W2ZnC in R-3m, No. 166 by SevenNet-0 (machine-learned potential) (remark: doubtful: it relaxed to a cell whose proportions differ from the given one's by over 8%) => atomic volume 13.5 Å3/atom
scandium digermanide in Cmcm, No. 63, -0.8% biaxial strain parallel to (001) by r2SCAN meta-GGA => atomic volume 18.2 Å3/atom
In2HfZrF10 in Cm by DFT (PBEsol) => atomic volume 21.0 Å3/atom
ZrNbCu2Sn4 in Cm, No. 8 by r2SCAN meta-GGA => atomic volume 19.3 Å3/atom
BaGa2B2O7 in R32, No. 155 by TM => atomic volume 15.7 Å3/atom; vs expt.: BaGa2B2O7 (Cmcm): volume = 12.36 Å³/atom (diffraction)
Ag2O in R-3m by SOGGA11 => atomic volume 15.1 Å3/atom; vs expt.: Ag2O (Pn-3m): volume = 17.98 Å³/atom (diffraction)
Ni7Ge in P-6m2, No. 187, +1.2% biaxial strain parallel to (0001) by rVV10 => atomic volume 11.5 Å3/atom
Ag2NiAu in P4/mmm, No. 123, P = 3 GPa by HSE06 hybrid DFT => atomic volume 15.4 Å3/atom
B19 VPt, [100] axis strained uniaxially by +2.4% by DFT-LDA => atomic volume 13.7 Å3/atom; vs expt.: unstrained VPt (P4/mmm): volume = 14.08 Å³/atom (diffraction)
ordered WS0.5Se1.5 in C2/m, No. 12 by r²SCAN+D3(BJ) => atomic volume 19.9 Å3/atom
ZrTiZnGa in I-4m2, No. 119, -1.2% biaxial strain parallel to (001) by PET-OMat-S (machine-learned potential) => atomic volume 17.1 Å3/atom
NbTi2O6 in P-31m, No. 162 by mBEEF => atomic volume 10.6 Å3/atom
In7NAs6 in R3m, +0.8% biaxial strain in the (0001) plane by MACE-MPA-0 (machine-learned potential) => atomic volume 27.9 Å3/atom
Sn6C5Si5 in P3m1, No. 156 by DFT (PBEsol) => atomic volume 18.0 Å3/atom
actinium oxide in P-3m1, No. 164 by PET-OMat-S (machine-learned potential) => atomic volume 18.5 Å3/atom; vs expt.: volume = 18.16 Å³/atom (diffraction)
ordered Mg0.5Hg0.25Zn0.25Te in Pm, No. 6 by HSE06 hybrid DFT => atomic volume 32.9 Å3/atom
FeCo2Se4 in C2/m, No. 12 by r2SCAN meta-GGA => atomic volume 17.2 Å3/atom
Pb3Be3S2Se4 in Cm, No. 8, [010] axis strained uniaxially by -1.5% by DFT (PBEsol) => atomic volume 24.1 Å3/atom
AuBiO2 in P63/mmc by optB88-vdW => atomic volume 19.2 Å3/atom
Ta6CrMo5 in Immm, No. 71, +1.5% biaxial strain parallel to (010) by r2SCAN meta-GGA => atomic volume 16.6 Å3/atom
MoCo3Si5 in I-4m2, No. 119 by r²SCAN+rVV10 => atomic volume 13.0 Å3/atom
Sc5GeS4 in I4/m, No. 87 by r2SCAN meta-GGA => atomic volume 18.5 Å3/atom
WHf2SSe5 in Cm, No. 8 by r²SCAN+D3(BJ) => atomic volume 22.7 Å3/atom
C14H10Br4FeS9 in P-1, No. 2 by r²SCAN+D3(BJ) => atomic volume 15.8 Å3/atom; vs expt.: volume = 16.32 Å³/atom (296 K, diffraction)
ScSb3Se4TeS in Pm, No. 6, P = 3 GPa by rev-vdW-DF2 => atomic volume 25.3 Å3/atom
ordered In1.5Ga0.5Ge2O7 in R-3m, No. 166 by HSE06 hybrid DFT => atomic volume 10.2 Å3/atom
WIrNi2Ge2 in P4mm, No. 99 by HISS => atomic volume 13.0 Å3/atom
germanium selenide in Pmma, No. 51 by rev-vdW-DF2 => atomic volume 29.5 Å3/atom; vs expt.: GeSe (Pnma): volume = 22.91 Å³/atom (diffraction)
C22H18N4O6S2 in P21/c, No. 14, [100] axis strained uniaxially by +1% by r²SCAN+D3(BJ)-ATM => atomic volume 9.9 Å3/atom; vs expt.: unstrained C22H18N4O6S2 (P21/c): volume = 9.99 Å³/atom (123 K, diffraction)
2H-tungsten ditelluride, [11-20] axis strained uniaxially by +1.5% by r²SCAN+rVV10 => atomic volume 26.1 Å3/atom
MgLaCuAsP in Cm, No. 8 by DFT (PBEsol) => atomic volume 20.9 Å3/atom
S in P3221, +1% uniaxial strain along [0001] by HSE06+D3 => atomic volume 27.0 Å3/atom; vs expt.: unstrained S (Fddd): volume = 25.76 Å³/atom (298 K, diffraction)